Simulation summary

DFT (PBEsol) run on In4Ga3PAs6 (R3m), -1.5% uniaxial strain along [0001], other dimensions held finished: energy relative to the unstrained cell = 2.191 meV/atom, uniaxial stress, positive in tension = -1.829 GPa
PET-OMAD-S (machine-learned potential) run on Bi2O3 (P-3m1) (remark: without LO-TO splitting) finished: highest zone-center phonon frequency = 406 cm⁻¹
DFT-LDA run on Ge6SSe3Te2 (Pm) finished: volume = 22.5 Å³ per atom
PET-OMat-S (machine-learned potential) run on TiNbRh4Al2 (Pmm2) finished: volume = 14.9 Å³ per atom
DFT (PBE) run on Cd4HgTe5 (P3m1) finished: calculated band gap = 0.44 eV [experiment: Cd4HgTe5 (alloy, F-43m): band gap = 1.05 eV (300 K, optical transmission)]
PBEsol+D3(BJ)-ATM run on ThO2 (Fm-3m), -2% biaxial strain in the (001) plane finished: energy relative to the unstrained cell = 15.15 meV/atom, mean in-plane stress, positive in tension = -8.752 GPa
DFT (PBEsol) run on KBO2 (potassium metaborate) (Fd-3m) finished: density = 3.371 g/cm³, mean distance to the nearest neighbour = 1.825 Å, lattice constant a = 6.860 Å, mean distance from the B site to its 4 nearest neighbours = 1.485 Å [experiment: KBO2 (R-3c): density = 2.3 g/cm³ (298 K)]
MACE-MPA-0 (machine-learned potential) run on cubic sodium selenoantimonate, +2% biaxial strain in the (001) plane (remark: without LO-TO splitting) finished: highest zone-center phonon frequency = 228 cm⁻¹
DFT (PBE) run on In3Ga2AlN6 (P3m1) finished: volume = 13.7 Å³ per atom
rVV10 run on VPtS2Se2 (C2/m) finished: lattice constant a = 12.49 Å, lattice constant b = 3.550 Å, lattice constant c = 6.241 Å, density = 6.346 g/cm³, mean distance to the nearest neighbour = 2.458 Å, β of the conventional cell = 117.7 °
MACE-MPA-0 (machine-learned potential) run on HgZn4S3Se2 (R3m) finished: volume = 22.8 Å³ per atom
PET-MAD-S 1.6 (machine-learned potential) run on SiGe (R3m), +1% biaxial strain in the (0001) plane finished: energy relative to the unstrained cell = 2.261 meV/atom, mean in-plane stress, positive in tension = 1.689 GPa
PET-OMAD-S (machine-learned potential) run on SrSiSb (R3) finished: volume = 29.2 Å³ per atom
DFT-LDA run on Fe2Ga3Al3 (P2/m) (remark: doubtful: it includes the strain energy of another functional's geometry) finished: formation energy = -0.27 eV per atom
LDA (VWN) run on CrTiN2 (P4/mmm) finished: density of states within about 0.2 eV of the Fermi level = 0.491 states/eV per atom, mean Fermi velocity = 4.208 10⁵ m/s, spin polarisation near the Fermi level = 16.95 %, largest spin moment on one atom = 2.188 μB
DFT (PBE) run on Si2N2O (disilicon dinitride oxide) (Imm2) finished: shear modulus (Hill average) = 88.28 GPa, Young's modulus (Hill average) = 213.4 GPa, Poisson's ratio (Hill average) = 0.209, longitudinal speed of sound in a polycrystal = 9.409 km/s, transverse speed of sound in a polycrystal = 5.708 km/s [experiment: Si2N2O (Cmc21): shear modulus = 92 GPa (ceramic, hot-pressed), Young's modulus = 220 GPa (ceramic, hot-pressed), Poisson's ratio = 0.2 (ceramic, hot-pressed)]
DFT (PBE) run on TaNb3O8 (Cmmm), +1% uniaxial strain along [001], other dimensions held finished: density of states within about 0.4 eV of the Fermi level = 0.476 states/eV per atom
r2SCAN+rVV10 run on TaSbO5 (I4mm), at 8 GPa finished: volume = 17.3 Å³ per atom
r2SCAN meta-GGA run on Ag3In (P-3m1), +2.4% biaxial strain in the (0001) plane finished: strain normal to the (0001) plane = -1.900 %
DFT (PBEsol) run on Pb2HfZrO6 (P4/mmm), at 2 GPa finished: change in volume = -1.105 %
PET-OMAD-S (machine-learned potential) run on Pb2CGe (R3m) finished: bulk modulus = 51 GPa
DFT (PBE) run on Mg4SnSiO8 (P2/m), at 3 GPa finished: hole mass (harmonic mean over directions) = 1.482 m_e
PET-MAD-S 1.6 (machine-learned potential) run on Ti5Se4 (I4/m), -0.75% biaxial strain in the (001) plane finished: energy relative to the unstrained cell = 1.194 meV/atom, mean in-plane stress, positive in tension = -1.429 GPa
DFT (PBEsol) run on ScGaAl2N4 (Cm), +1.6% biaxial strain in the (010) plane finished: energy relative to the unstrained cell = 6.100 meV/atom, mean in-plane stress, positive in tension = 5.192 GPa
DFT (PBEsol) run on Pd5AgSn2 (Amm2), at 5 GPa finished: volume = 15.6 Å³ per atom
GW (G0W0@PBE) run on 2H delafossite copper indium oxide, -1.2% biaxial strain in the (0001) plane finished: calculated band gap = 1.54 eV
DFT (PBEsol) run on VOF (vanadium(III) oxyfluoride) (P21/c), +0.5% uniaxial strain along [001] finished: lattice constant a = 5.058 Å, lattice constant b = 4.830 Å, lattice constant c = 5.012 Å, density = 4.761 g/cm³, mean distance to the nearest neighbour = 2.012 Å, shortest distance from O to its first shell of neighbours = 1.988 Å [experiment: unstrained VOF (rutile, P42/mnm): density = 4.41 g/cm³ (X-ray density, X-ray cell)]
optB88-vdW run on SnGeSeTe (Pmn21) finished: volume = 30.2 Å³ per atom
DFT (PBEsol) run on HfZrSi2O8 (Amm2) finished: hole mass (harmonic mean over directions) = 1.411 m_e
DFT (PBEsol) run on Co3Au3Sn2 (Pmm2), on the lattice of Co3Cu3Sn2 finished: net magnetic moment = 0.03 μB per atom
DFT (PBEsol) run on Mo2S3Se, sheet finished: calculated smallest direct gap = 1.711 eV
DFT-LDA run on InBNAs (P-6m2) finished: mean electron effective mass = 0.17 electron masses